According to DFT-HSE06, EuRhIr (space group Imma) has a calculated band gap of 0.00 eV.
At the DFT-r2SCAN level, Zn3Ga3Al (space group R-3) shows a calculated band gap of 0.00 eV.
At the DFT-r2SCAN level, Ca6Zn5Si (space group Cmmm) shows a calculated band gap of 0.00 eV.
At the DFT-r2SCAN level, Cs(Cl2)(NO3)2 (space group P-1) shows a calculated band gap of 0.00 eV.
According to DFT-HSE06, Cs2PtI6 (space group Fm-3m) has a calculated band gap of 1.15 eV. In the lab, it shows an optical gap of 1.3 eV (powder, UV-vis-NIR with integrating sphere).
At the DFT-HSE06 level, PbCrPaO6 (space group P312) shows a calculated band gap of 2.86 eV.
At the DFT-HSE06 level, C8H2O4F4·2H2O (space group P21/c) shows a calculated band gap of 4.01 eV.
According to DFT-HSE06, MgGeO3 (space group P21/m) has a calculated band gap of 5.09 eV. As measured, MgGeO3 (Pbca) has an optical gap of 5.68 eV (polycrystal, 295 K, diffuse reflectance).
At the DFT-HSE06 level, PbCu(SO4)(OH)2 (space group P21/m) shows a calculated band gap of 3.85 eV.
According to DFT-HSE06, Ag2HgSiSe4 (space group I-42m) has a calculated band gap of 0.93 eV.
According to DFT-HSE06, KLa(CO3)2 (space group C2/c) has a calculated band gap of 6.21 eV.
According to DFT-HSE06, Eu2DyNbO6 (space group I4/m) (remark: 4f levels left out) has a calculated band gap of 1.83 eV.
At the DFT-HSE06 level, CaBi2UO8 (space group Cmmm) shows a calculated band gap of 0.00 eV.
At the DFT-HSE06 level, MgCuH3 (space group Ama2) shows a calculated band gap of 2.10 eV.
According to DFT-HSE06, Ta2VO6 (space group P-31m) has a calculated band gap of 2.46 eV.
At the DFT-HSE06 level, LiScPuCl6 (space group P-31c) shows a calculated band gap of 0.77 eV.